{"formula": "SnZrHf₂S₈", "sg": "No. 121", "xc": "SevenNet-0+D3(BJ) (machine-learned potential)", "remark": "without LO-TO splitting", "highest-frequency Γ mode without LO–TO splitting [cm-1]": 349}
{"formula": "smithsonite (ZnCO3)", "sg": "R-3c", "xc": "PET-MAD-S 1.6 (machine-learned potential)", "remark": "without LO-TO splitting", "highest-frequency Γ mode without LO–TO splitting [cm-1]": 1390, "experiment": "highest zone-centre phonon 1408 cm⁻¹ (powder, Raman)"}